Computed values

DFT (r2SCAN) gives CaNiSb (calcium nickel antimonide) [F-43m, cubic] a ΔEf of -0.59 eV/atom.
DFT (r2SCAN) gives Ti2Cd2N (titanium cadmium nitride) [P-3m1, trigonal] a ΔEf of -0.91 eV/atom.
r2SCAN+U gives nickel dichromate [R-3, rhombohedral] a ΔEf of -1.54 eV/atom.
DFT (r2SCAN) predicts that TaCoGe (tantalum cobalt germanide) [F-43m, cubic] has a ΔEf of -0.47 eV/atom.
HSEsol gives KCu15InGa8Al7Te32 [P1] a ΔEf of -0.42 eV/atom.
DFT (r2SCAN) gives MgGa2SnN4 (magnesium gallium tin nitride) [I-4, tetragonal] a ΔEf of -0.54 eV/atom.
DFT (r2SCAN) gives CuAlGeSiP4 [I-4, tetragonal] a ΔEf of -0.33 eV/atom.
DFT (r2SCAN) gives Ni3Ga2Ge (nickel gallium germanide) [P-3m1, trigonal] a ΔEf of -0.24 eV/atom.
DFT (r2SCAN) predicts that Sc3Hf7C9 [R-3m] has a ΔEf of -0.91 eV/atom.
DFT (r2SCAN) gives hafnium titanate [R3, rhombohedral] a ΔEf of -3.43 eV/atom. When HfTiO4 (orthorhombic alpha-PbO2 type, disordered, Pbcn) is measured, the formation enthalpy is -2034 kJ/mol (powder, 298 K, oxide-melt solution calorimetry with tabulated oxide enthalpies).
r2SCAN+U predicts that Sr7Co16RhO32 [Pm] has a ΔEf of -1.64 eV/atom.
r2SCAN+rVV10 gives Ca4Bi2O (calcium bismuth oxide) [I4/mmm, tetragonal] a ΔEf of -1.76 eV/atom.
DFT (PBEsol) predicts that Zr2GeO6 [C2/c, monoclinic] has a ΔEf of -2.91 eV/atom.
DFT (r2SCAN) gives Cs2PdSi5Se4S8 [I4/mcm, tetragonal] a ΔEf of -0.85 eV/atom.
DFT (r2SCAN) predicts that Mn3FeAl4 [P4/mmm] has a ΔEf of -0.29 eV/atom.
DFT (r2SCAN) gives RbHf4Zr2TiN8 [R-3m, rhombohedral] a ΔEf of -1.76 eV/atom.
r2SCAN+rVV10 predicts that CdGaBr3 (cadmium gallium bromide) [Pnma, orthorhombic] has a ΔEf of -0.82 eV/atom.
DFT (r2SCAN) predicts that Ta5WCrC5 (tantalum tungsten chromium carbide) [I4mm, tetragonal] has a ΔEf of -0.56 eV/atom.
r2SCAN+D4 gives α-vanadia [Pmmn, orthorhombic] a ΔEf of -2.50 eV/atom. In experiments on it, the formation enthalpy is -1562 kJ/mol, or -2.313 eV/atom (298 K).
r2SCAN+rVV10 gives RuIr3Sb3Te2S3 [R3, rhombohedral] a ΔEf of -0.49 eV/atom.
DFT (r2SCAN) gives Mn4NiBi3 [P2/m] a ΔEf of 0.04 eV/atom.
DFT (r2SCAN) predicts that ScTi8N11 (scandium titanium nitride) [C2/m, monoclinic] has a ΔEf of -1.77 eV/atom.
DFT (r2SCAN) predicts that Ir4GaB3 (iridium gallium boride) [Pmmm, orthorhombic] (NM calculation) has a ΔEf of -0.16 eV/atom.
r2SCAN+rVV10 predicts that Sn12Ta5Se22 (tin tantalum selenide) [P1, triclinic] has a ΔEf of -0.64 eV/atom.
r2SCAN+rVV10 predicts that Cs7AsTe2 [P21/m, monoclinic] has a ΔEf of -0.93 eV/atom.
r2SCAN+rVV10 gives Cs2Ti3Bi4Se (cesium titanium bismuth selenide) [R-3m, rhombohedral] (NM calculation) a ΔEf of -0.55 eV/atom.
DFT (r2SCAN) predicts that Ni3Ta7O20 [C2/m] has a ΔEf of -2.68 eV/atom.
r2SCAN+rVV10 gives NdAsSe [P21/m] a ΔEf of -1.72 eV/atom.
r2SCAN+rVV10 predicts that CsGaSe2-mC16 [C2/c, monoclinic] has a ΔEf of -1.16 eV/atom.
DFT (r2SCAN) predicts that Pb6Cu2S7 [R-3] has a ΔEf of -0.55 eV/atom.
r2SCAN0 gives cadmium(II) chloride [R-3m, rhombohedral] a ΔEf of -1.42 eV/atom. As measured, it has a formation enthalpy of -391.5 kJ/mol (C19, 298.15 K).
r2SCAN+rVV10 predicts that Ag2HgGeTe4 [P-42m, tetragonal] has a ΔEf of -0.06 eV/atom.